{"compound": "Br1 Cl1 K2", "space_group": "R-3m, #166", "system": "biaxial ε∥ = +1%, (0001) plane", "method": "r2SCAN", "calculated smallest direct gap [eV]": 5.215}
{"compound": "Hf3 O8 Zr1", "space_group": "Amm2, #38", "method": "PBEsol", "calculated smallest direct gap [eV]": 4.409}
{"compound": "In1 O3 Sc1", "space_group": "P6_3/mmc, #194", "system": "lattice fixed to that of InGaO3", "method": "HSEsol", "calculated smallest direct gap [eV]": 4.559}
{"compound": "cubic barium tin oxide", "space_group": "Pm-3m, #221", "system": "optimization started from an orthorhombic Pmmm cell", "method": "TASK", "calculated smallest direct gap [eV]": 2.842, "experiment": "smallest direct gap = 3.57 eV (cubic perovskite, single crystal, 300 K, STEM-EELS)"}
{"compound": "As1 Ba2 Cl2 Cs1", "space_group": "P-6m2, #187", "system": "+1.5% [11-20] uniaxial strain", "method": "GW (G0W0@PBE)", "calculated smallest direct gap [eV]": 1.744}
{"compound": "K1 Li1 O6 Ta2", "space_group": "Amm2, #38", "method": "HSE06@PBE", "calculated smallest direct gap [eV]": 4.601}
{"compound": "Bi2 Sb2 Se3 Te3", "space_group": "R3m, #160", "system": "biaxial ε∥ = -3%, (0001) plane", "method": "PBE+D4", "calculated smallest direct gap [eV]": 0.287}
{"compound": "Al3 Ga1 N4", "space_group": "P-4m2, #115", "method": "PBEsol", "calculated smallest direct gap [eV]": 3.240, "experiment": "Al0.75Ga0.25N (alloy, wurtzite, P63mc): band gap = 5.25 eV (film, 300 K, deep-UV photoluminescence)"}
{"compound": "Br6 Cs1 Ge2 K1", "space_group": "Pm, #6", "system": "lattice fixed to that of CsRbGe2Br6", "method": "r2SCAN+D3(BJ)", "calculated smallest direct gap [eV]": 3.595}
{"compound": "Zn5S2SeTe2", "space_group": "I-4m2", "method": "r2SCAN+D4", "calculated smallest direct gap [eV]": 1.403}
{"compound": "Al2 B2 N3 P1", "space_group": "Cm, #8", "method": "HSE06@PBE", "calculated smallest direct gap [eV]": 2.626}
{"compound": "silver(I) nitrate", "space_group": "R-3c, #167", "system": "lattice fixed to that of NaNO3", "method": "LDA", "calculated smallest direct gap [eV]": 1.473}
{"compound": "CuAu-I-type Ga2AsSb", "method": "r2SCAN+D3(BJ)", "calculated smallest direct gap [eV]": 0.307, "experiment": "GaAs0.5Sb0.5 (alloy, F-43m): band gap = 0.81 eV"}
{"compound": "Ge3 Pb1 Se4", "space_group": "Pm, #6", "method": "optB88-vdW", "calculated smallest direct gap [eV]": 0.840}
{"compound": "cubic CsPbBr3", "space_group": "Pm-3m", "system": "+1.6% uniaxial strain along [111]", "method": "GLLB-SC", "calculated smallest direct gap [eV]": 2.959}
{"compound": "Hf1 O5 S1", "space_group": "Pnma, #62", "system": "lattice fixed to that of TiSO5", "method": "PBE", "calculated smallest direct gap [eV]": 4.139}
{"compound": "tricalcium tungstate", "space_group": "R-3, #148", "system": "at a pressure of 4 GPa", "method": "GLLB-SC", "calculated smallest direct gap [eV]": 5.797}
{"compound": "Ga1 In2 P3", "space_group": "Imm2, #44", "method": "HSEsol", "calculated smallest direct gap [eV]": 1.371}
{"compound": "GaAlAsSb", "space_group": "Pmm2", "method": "MS2", "calculated smallest direct gap [eV]": 0.673}
{"compound": "Mg2CdZn3Se6", "space_group": "P3m1", "method": "AM05", "calculated smallest direct gap [eV]": 1.105}
{"compound": "Hf1 O5 W1", "space_group": "Pm, #6", "system": "biaxial ε∥ = -0.75%, (100) plane", "method": "PBEsol", "calculated smallest direct gap [eV]": 0.862}
{"compound": "perovskite lanthanum lutetium oxide", "system": "+1% [001] uniaxial strain", "method": "PBE0@PBE", "calculated smallest direct gap [eV]": 8.232, "experiment": "LaLuO3 (Pnma): optical gap = 5.6 eV (at an unstated temperature, on a single crystal)"}
{"compound": "In2 S1 Se1", "space_group": "Pmn2_1, #31", "method": "HSE06@PBE", "calculated smallest direct gap [eV]": 2.222}
{"compound": "tellurium(IV) fluoride", "space_group": "P2_12_12_1, #19", "method": "HSE06@PBE", "calculated smallest direct gap [eV]": 5.234}